DFT results

Crystal & Symmetry & Case & measured & Functional & Remark & Volume [Å³ per atom] \\
\hline
ScCuS2 & R-3m & - & ScCuS2 (P3m1): volume 18.40 Å³/atom (diffraction) & r2SCAN & - & 21.8 \\
monoclinic Nb$_{2}$Zr$_{2}$Ge$_{3}$ & C2/m, monoclinic & - & - & HSE06 & - & 18.3 \\
cubic IrCr$_{3}$ & Pm$\bar{3}$n, cubic & under an applied pressure of 5 GPa & IrCr3 (Pm-3n) at ambient pressure: volume 12.85 Å³/atom (diffraction) & PBEsol & - & 11.9 \\
rhombohedral Au$_{3}$Mo & R$\bar{3}$m, rhombohedral & - & - & AM05 & - & 16.4 \\
orthorhombic Pd$_{2}$P & Cmc2$_{1}$, orthorhombic & - & - & HSE06 & - & 14.4 \\
rhombohedral Ni$_{2}$CoRuSi$_{8}$ & R$\bar{3}$m, rhombohedral & -2% axial strain in the [1$\bar{1}$00] direction & - & MACE-MPA-0 (machine-learned potential) & - & 13.7 \\
Ni2Al & I4/mmm & - & - & SevenNet-l3i5 (machine-learned potential) & - & 11.5 \\
orthorhombic Co$_{5}$WCr$_{2}$ & Cmmm, orthorhombic & - & - & PBEsol & - & 10.9 \\
tetragonal RhCa$_{2}$O$_{4}$ & I4/mmm, tetragonal & - & - & LDA & doubtful & 11.9 \\
tetragonal CrLaCl$_{2}$F$_{4}$ & I4/mmm, tetragonal & (001) plane strained biaxially by -1% & - & PBEsol & - & 22.0 \\
hexagonal BaGe$_{5}$ & P6/mmm, hexagonal & - & BaGe5 (Imma): volume 23.24 Å³/atom (293 K, diffraction) & MACE-MPA-0 (machine-learned potential) & - & 23.3 \\
hexagonal BaSb & P$\bar{6}$m2, hexagonal & - & - & r2SCAN & - & 43.7 \\
hexagonal SnFe$_{3}$ & P6$_{3}$/mmc, hexagonal & (10$\bar{1}$0) plane strained biaxially by +0.5% & unstrained SnFe3 (P63/mmc): volume 13.98 Å³/atom (diffraction) & HSEsol & doubtful & 14.2 \\
tetragonal Ca$_{2}$Sr$_{2}$Sb$_{2}$S & I4/mmm, tetragonal & - & - & r2SCAN & - & 33.1 \\
YAlO2S & P4mm & -2.4% biaxial strain in the (001) plane & - & PBEsol & - & 14.0 \\
CsOsF6 & R-3m & +1% uniaxial strain along [1-100] & - & AM05 & - & 18.9 \\
Cr2ZrS4 & C2/m & spins alternating (100) planes & - & PBEsol & - & 17.2 \\
rhombohedral Sn$_{4}$Te$_{3}$SeH$_{4}$I$_{4}$ & R3m, rhombohedral & - & - & r2SCAN+rVV10 & - & 27.0 \\
monoclinic Sn$_{6}$Te$_{5}$Se & C2/m, monoclinic & - & - & r2SCAN+SOC & - & 31.4 \\
tetragonal ordered Hg$_{0.6}$Zn$_{0.4}$S & I$\bar{4}$m2, tetragonal & - & - & Stillinger-Weber (force field) & - & 22.8 \\
monoclinic Mo$_{4}$S$_{6}$TeSe & Pm, monoclinic & - & - & r2SCAN+D3(BJ) & - & 19.0 \\
hexagonal silicon dioxide (SiO$_{2}$) & P6$_{3}$22, hexagonal & -1.6% axial strain in the [0001] direction & unstrained SiO2 (P3221): volume 12.56 Å³/atom (diffraction) & rigid-ion Morse (force field) & doubtful & 16.9 \\
cubic SnCrSrCdO$_{6}$ & F$\bar{4}$3m, cubic & - & - & GAM & - & 12.6 \\
rhombohedral Ga$_{3}$Zn$_{3}$Hf & R$\bar{3}$m, rhombohedral & - & - & r2SCAN & - & 17.7 \\